Crystal & Symmetry & Theory & Remark & Bulk modulus B [GPa] & lab value \\
\hline
magnesium zinc oxide (Mg$_{4}$ZnO$_{5}$) & C2/m, monoclinic & PBEsol & - & 166 & - \\
Na$_{9}$Sb$_{2}$P & Immm, orthorhombic & PET-MAD-S 1.6 (machine-learned potential) & - & 22 & - \\
SnGe$_{2}$Si$_{21}$ & Cmm2, orthorhombic & GFN1-xTB (tight binding) & - & 77 & - \\
In$_{2}$AlGaAsSb$_{3}$ & Amm2, orthorhombic & MACE-MPA-0 (machine-learned potential) & - & 46 & - \\
zinc blende SiGe & - & LDA & - & 84 & - \\
Zn$_{5}$S$_{3}$SeTe & Imm2, orthorhombic & Stillinger-Weber (force field) & - & 89 & - \\
rhenium chromium molybdenum oxide (Re$_{2}$CrMoO$_{12}$) & I4/mmm, tetragonal & PET-OMAD-S (machine-learned potential) & - & 223 & - \\
cuprite dicopper oxide & - & optB88-vdW & - & 114 & bulk modulus = 112 GPa (cuprite, simple cubic, quoted earlier experiment) \\
barium strontium fluoride (BaSrF$_{4}$) & R$\bar{3}$m, rhombohedral & PET-MAD-S 1.6 (machine-learned potential) & - & 66 & - \\
TiTaSi2 & P-6m2 & PET-OMAD-S (machine-learned potential) & - & 162 & - \\
HfSn2S4Se2 & Cm & PET-OMAD-S+D3(BJ) (machine-learned potential) & - & 43 & - \\
CsRbBrI & I4/mmm & PBE+D4 & - & 14 & - \\
SnCSi$_{10}$ & Cm, monoclinic & PET-MAD-S 1.6 (machine-learned potential) & - & 91 & - \\
In$_{6}$P$_{2}$As$_{3}$Sb & Cm, monoclinic & PBE & - & 49 & - \\
cubic strontium titanium oxide & - & SevenNet-0 (machine-learned potential) & - & 167 & bulk modulus = 174 GPa (perovskite, isotropic aggregate) \\
aluminum gallium sulfide (AlGaS$_{3}$) & R3c, rhombohedral & LDA & - & 107 & - \\
TaSi$_{5}$C$_{6}$ & P3m1, trigonal & GFN1-xTB (tight binding) & - & 188 & - \\
gallium scandium aluminum phosphide (Ga$_{3}$Sc$_{2}$AlP$_{6}$) & P31m, trigonal & MACE-MPA-0 (machine-learned potential) & - & 70 & - \\
B2 LiMg & Pm-3m & PBE & - & 26 & - \\
AlGaB$_{2}$P$_{4}$ & P$\bar{4}$2m, tetragonal & PBEsol & - & 116 & - \\
Al$_{3}$P$_{2}$As & Cm, monoclinic & MACE-MPA-0 (machine-learned potential) & - & 93 & - \\
In2AlGaO6 & R3 & SevenNet-l3i5 (machine-learned potential) & - & 182 & - \\
Na-Mg-In-Pb compound Na$_{8}$Mg$_{3}$InPb$_{4}$ & P$\bar{6}$m2, hexagonal & PET-OMAD-S (machine-learned potential) & - & 20 & - \\
Ti$_{3}$GeAs$_{4}$O$_{2}$ & P1, triclinic & MACE-MPA-0 (machine-learned potential) & doubtful & 11 & - \\
barium strontium titanium oxide (BaSrTiO$_{4}$) & I4mm, tetragonal & rigid-ion Morse (force field) & - & 107 & - \\
indium aluminum gallium nitride (In$_{3}$AlGa$_{2}$N$_{6}$) & C2/m, monoclinic & PET-OMat-S (machine-learned potential) & - & 179 & - \\
SiGe$_{2}$N$_{4}$ & P2$_{1}$/m, monoclinic & PET-OMat-S+D3(BJ) (machine-learned potential) & - & 196 & - \\
MnFeNi2 & I-4m2 & PET-OMat-S (machine-learned potential) & - & 52 & - \\
Cd$_{4}$TeSe$_{3}$ & P$\bar{4}$3m, cubic & bond-order (force field) & - & 42 & - \\
Ag2HgSiTe4 & I-42m & LDA & - & 54 & - \\
Be$_{2}$SiGeAs$_{2}$P$_{2}$ & P1, triclinic & SevenNet-0 (machine-learned potential) & - & 69 & - \\
Ti2NBr & P-6m2 & PBE & - & 126 & - \\